## CsNaPd4As4 (space group P4/mmm)
r²SCAN results
formation energy per atom: -0.47 eV/atom

## Tb5Al4C6H2 (space group R3m)
r²SCAN results
Wulff shape elongation: 1
flatness of the equilibrium crystal habit: 1.79
surface area fraction of the dominant form on the equilibrium crystal shape: 60 %
weighted surface energy of the Wulff shape: 1.07 J/m2
energy of formation for a particle 5 nanometres in size: -0.386 eV/atom

## PbCu2SiS4 (space group P31)
r²SCAN results
D_calc: 5.09 g cm⁻³
energy relative to the most stable decomposition products: 60 meV/atom
cohesive energy of the solid: 3.91 eV/atom
observed: PbCu2SiS4 (α, trigonal): density 5.0664 g/cm³ (calculated from X-ray cell)

## zinc indium selenide (ZnIn2Se4) (space group Pmm2)
r²SCAN results
net spin moment: 0.00 μB per atom

## Si: silicon with 2 Si removed, in charge state −1, structure 8369a1
PBEsol results
energy referenced to the starting point: -0.52 eV

## C40 MoSi2
LDA results
net spin moment: 0.00 μB per atom

## L12 Pt3Pb (space group Pm-3m)
r2SCAN+rVV10 results
net spin moment: 0.00 μB per atom

## iron titanium silicide (Fe2TiSi) (space group Fm-3m)
HSE06 results
theoretical E_gap: 1.93 eV
observed: Fe2TiSi (full Heusler L2_1, Fm-3m): band gap 0.4 eV (film, 300 K, optical absorption)

## ⅓ CCH + ⅓ CN + ⅓ H on the C face of 3C-SiC(111) at +0.8% strain
PBEsol results
remark: counted from the hydrogen-terminated face
surface stress increment: -0.749 N/m

## MoSi2-type Ti2Pd (space group I4/mmm)
r2SCAN+rVV10 results
D_calc: 7.09 g cm⁻³
energy relative to the most stable decomposition products: -41 meV/atom
cohesive energy of the solid: 5.21 eV/atom
density of states at the Fermi level: 0.57 per eV per atom

## HgU2O7 (space group C2/m)
r2SCAN+rVV10 results
D_calc: 9.92 g cm⁻³
energy relative to the most stable decomposition products: 12 meV/atom
cohesive energy of the solid: 5.94 eV/atom

## Cs3ScICl5 (space group Cc)
r2SCAN+rVV10 results
hole self-trapping energy: 0.97 eV
STH level depth: 2.36 eV

## WSe2: monolayer WSe2 with 2 Nb added, and 1 Se and 2 W removed, structure b3330d
PBEsol results
energy referenced to the starting point: -0.08 eV

## Na5TeCl3 (space group Cm)
r2SCAN+rVV10 results
volume: 27.1 Å³/atom

## Zr-Ir-Au-Al compound ZrIr5AuAl3 (space group P4/mmm)
r²SCAN results
net spin moment: 0.00 μB per atom

## ThPt3B2 (space group P6/mmm)
r2SCAN+rVV10 results
theoretical E_gap: 0.00 eV